DFT results

| Compound | Symmetry | Case | Functional | Remark | Theoretical band gap [eV] | measured |
|---|---|---|---|---|---|---|
| tetragonal In2BAl2P5 | I-4m2, no. 119 | - | GW (G0W0 from r²SCAN) | - | 1.51 | - |
| AgMnTiTe4 | Imma | - | HSE06 | - | 0.00 | - |
| tetragonal PbMnSc | P4/nmm, no. 129 | - | r²SCAN | - | 0.00 | - |
| V2MoO8 | Cmm2 | +2% biaxial strain in the (010) plane, other dimensions held | PBEsol | - | 0.77 | - |
| trigonal Sn4HfS4Se6 | P3m1, no. 156 | +2% biaxial (0001) strain at constant perpendicular cell length | GW (G0W0 from PBE) | - | 1.27 | - |
| tetragonal RuU2C2 | I4/mmm, no. 139 | - | PBEsol | - | 0.00 | - |
| Ti2ZnGa3 | Cmmm | -1.5% uniaxial strain along [100], other dimensions held | r²SCAN | - | 0.00 | - |
| trigonal Tl2TaTi3C2 | P3m1, no. 156 | pressure: 1.5 GPa | r²SCAN+SOC | - | 0.00 | - |
| rhombohedral Bi3SbTe6 | R-3m, no. 166 | pressure: 6 GPa | r²SCAN+rVV10 | doubtful: the gap is so narrow that the bands may be crossed or inverted | 0.14 | - |
| monoclinic Sn2MoHfSe8 | C2/m, no. 12 | (010) in-plane biaxial strain of -1.5% | rev-vdW-DF2 | - | 0.00 | - |
| trigonal Co2TiAs2 | P-3m1, no. 164 | - | HSE06 | - | 0.00 | - |
| orthorhombic SiSe2 | - | (001) in-plane biaxial strain of -3% | HSE06@PBE | - | 2.38 | unstrained SiSe2 (phase not stated): band gap 2.4 eV |
| monoclinic NbLu2LiO6 | P21/c, no. 14 | (010) in-plane biaxial strain of +0.8% | r²SCAN | - | 3.99 | - |
| orthorhombic Cu2BaSe2 | Pnma, no. 62 | (001) in-plane biaxial strain of +1.5% | HSE06 | - | 1.74 | unstrained Cu2BaSe2 (Pnma): band gap 1.63 eV (diffuse reflectance) |
| rhombohedral Sn3CdSe2Te2 | R3m, no. 160 | lattice fixed to that of CdPb3Se2Te2 | mBEEF | - | 0.47 | - |
| tetragonal Cr5B3 | I4/mcm, no. 140 | (001) in-plane biaxial strain of -0.75% | HSE06 | - | 0.00 | unstrained Cr5B3 (I4/mcm): band gap 0 eV (metallic, no gap) |
| hexagonal CO2 | P6222, no. 180 | - | M06 | - | 9.51 | - |
| orthorhombic Pd5Co | Cmmm, no. 65 | - | optB88-vdW+SOC | - | 0.00 | - |
| cubic GaTi3C | Pm-3m, no. 221 | (001) in-plane biaxial strain of -3% | PBEsol+SOC | - | 0.00 | - |
| Ga3AlPAs3 | P3m1 | - | BLYP | - | 0.20 | - |
| orthorhombic H4Hg2P2BrCl | Pmm2, no. 25 | - | LDA | - | 2.58 | - |
| tetragonal Al4Ni | I4/m, no. 87 | (001) in-plane biaxial strain of +1.2% | HSE06 | - | 0.00 | - |
| trigonal GaNiCo8Ti2 | P3m1, no. 156 | - | PBEsol | - | 0.00 | - |
| LiScTaCoCu2Al3 | Pm | - | HSE06 | - | 0.00 | - |
| monoclinic Ni3Pd2PtMnFe | Pm, no. 6 | pressure: 4.5 GPa | HSE06 | doubtful: the cell isn't fully relaxed | 0.00 | - |
| rhombohedral Zn5Hg2S5Se2 | R3m, no. 160 | (0001) in-plane biaxial strain of +1.6% | HSE06 | - | 1.71 | - |
| orthorhombic CBrN | Pmmn, no. 59 | lattice fixed to that of CIN | DD-r²SCANH | - | 9.20 | - |
| CrTi2NbN4 | I-4m2 | - | HSE06 | - | 0.00 | - |
| WMoS3Se | - | sheet, +2% uniaxial strain in its plane, at right angles to a shortest lattice vector | HISS | - | 2.12 | - |
| monoclinic GaAlNa4F10 | C2/m, no. 12 | - | PBEsol | - | 5.55 | - |
| NbNi3 | Pmmn | +1.5% shear strain between [010] and [100] | LDA | - | 0.00 | - |
| monoclinic Ni3Pt3Fe2 | Cm, no. 8 | - | HSE06 | - | 0.00 | - |